crystal	symmetry	system	lab value	theory	result
CrCuPb$_{2}$Bi	P4$_{2}$/mnm	-	-	GGA-PBE	largest spin moment on one atom 3.640 μB
orthorhombic CaHfO$_{3}$	Pnma	under biaxial strain of +1.5% in the (100) plane	CaHfO3 (Pnma): a = 5.733, b = 7.98, c = 5.57 Å (powder, X-ray diffraction, on the paper's own axes)	LDA	lattice constant a 5.603 Å; lattice constant b 7.967 Å; lattice constant c 5.555 Å; density 7.140 g/cm³; mean distance to the nearest neighbour 2.117 Å; shortest distance from Hf to its first shell of neighbours 2.058 Å
Cd$_{3}$ZnS$_{4}$	P3m1	under biaxial strain of -1.2% in the (0001) plane	-	LDA	electron effective mass 0.13 electron masses
W$_{4}$S$_{3}$Se$_{5}$	P3m1	under biaxial strain of -2% in the (0001) plane	-	GFN1-xTB (tight binding)	hole mass (harmonic mean over directions) 0.992 m_e; energy relative to the unstrained cell 10.09 meV/atom; mean in-plane stress, positive in tension -4.646 GPa